First-principles data

Task: estimate the r²SCAN result for Zn8S5Se2Te [P3m1] (+1.5% biaxial strain in the (0001) plane).
Answer: volume 21.8 Å^3/atom

Q: What does GGA-PBEsol give for hexagonal beryllium nitride (+3% (0001) biaxial strain)?
A: The volume is 7.2 Å^3/atom.
Experiment gives unstrained Be3N2 (Ia-3) a volume of 6.75 Å³/atom (diffraction).

Task: estimate the PBEsol+D3(BJ) result for C14H10 [P21, No. 4] (at a pressure of 3 GPa) (remark: doubtful).
Answer: electron effective mass 2.28 m0

Q: What does r²SCAN give for Cu3AsTe4 [I-42m, No. 121]?
A: The ρ_calc is 6.079 g/cm^3, the average nearest-neighbor distance is 2.561 Å, the unit-cell edge length a is 5.983 Å, the cell length c is 11.84 Å and the average distance from the As site to its 4 nearest neighbors is 2.696 Å.

Q: What does r²SCAN give for Mg3CdZnSeTe4 [Cm]?
A: The E_form is -0.90 eV per atom.

Task: estimate the PET-OMAD-S (machine-learned potential) result for TaTi4C5 [I4/m, No. 87] (at a pressure of 5 GPa).
Answer: volume 9.9 Å^3/atom

Q: What does r²SCAN give for In5Al3Pd2Ce [Cm, No. 8]?
A: The density of states within about 0.4 eV of the Fermi energy is 0.382 states/eV per atom, the spin polarization ratio near the Fermi energy is 33.01 % and the highest spin moment of any atom is 1.005 μ_B.

Task: estimate the GGA-PBEsol result for Sn6SSe4Te [Cm, No. 8] (at a pressure of 4.5 GPa).
Answer: volume 24.8 Å^3/atom

Q: What does HSE give for Ta2WB6 [R-3m] (+2% uniaxial strain along [11-20])?
A: The calculated E_gap is 0.00 eV.

Q: What does GGA-PBEsol give for In3Pd2 [P-3m1, No. 164] (+2.4% (0001) biaxial strain)?
A: The reflectance (589 nm) is 60.19 %, the n(589 nm) is 2.903, the extinction coefficient at 589 nm is 3.733, the n(193 nm) is 1.143 and the extinction coefficient at 193 nm is 1.984.

Q: What does r²SCAN give for Sr4CrFeO6 [C2/m]?
A: The magnetic moment is 0.00 μ_B/atom.

Task: estimate the HSE result for Ni7Pd3 [C2/m, No. 12] (remark: doubtful: it includes the strain energy of another functional's geometry).
Answer: E_form -0.15 eV per atom

Task: estimate the SOGGA11 result for Hg2Cd3Se4Te [Imm2].
Answer: volume 33.3 Å^3/atom

Task: estimate the PET-OMat-S (machine-learned potential) result for Ga4N2PAs [P3m1, No. 156] (P3m1 atomic arrangement with 20% mixed pairs).
Answer: E_rel (reference: P3m1 ordering, 40% unlike pairs) -19.11 meV atom⁻¹

Q: What does optB88-vdW give for tetragonal barium tungstate (+6.75% [001]/[110] shear strain) (remark: doubtful)?
A: The electron effective mass is 1.55 m0.

Q: What does TPSS give for Pt4Ti2HfSb4 [Ama2, No. 40] (remark: doubtful: it includes the strain energy of another functional's geometry)?
A: The E_form is -0.71 eV per atom.

Task: estimate the rev-vdW-DF2 result for TiPt2Se3Te3 [P31m].
Answer: E_form -0.48 eV per atom

Q: What does r²SCAN give for HfZr3P4 [P-3m1] (P-3m1 order with 20% unlike pairs)?
A: The ρ_calc is 6.465 g/cm^3, the average nearest-neighbor distance is 2.609 Å, the unit-cell edge length a is 3.697 Å and the cell length c is 25.01 Å.

Task: estimate the GGA-PBEsol result for CoPt4 [R-3m] (spins parallel).
Answer: highest spin moment of any atom 1.947 μ_B, density of states within about 0.4 eV of the Fermi energy 1.251 states/eV per atom and spin polarization ratio near the Fermi energy -19.21 %

Task: estimate the optB86b-vdW result for InAl4P2As3 [I-4m2] (remark: doubtful).
Answer: electron effective mass 0.24 m0

Q: What does HSE give for Sc2GaN3 [Cmcm, No. 63] (ε_biax = +3% in the (100) plane, all other strains zero)?
A: The calculated E_gap is 2.23 eV.

Task: estimate the B3PW91 result for CuAuCl6 [R-3, No. 148] (remark: doubtful).
Answer: calculated smallest direct gap 1.063 eV

Q: What does GFN1-xTB (tight binding) give for Ga3In2P5 [Cm, No. 8]?
A: The bulk elastic modulus is 72 GPa.

Task: estimate the GGA-PBEsol result for CdSn2HgSe4 [P2/m] (on the lattice of MgSn2HgSe4).
Answer: average nearest-neighbor distance 2.854 Å and average distance from the Cd site to its 6 nearest neighbors 2.825 Å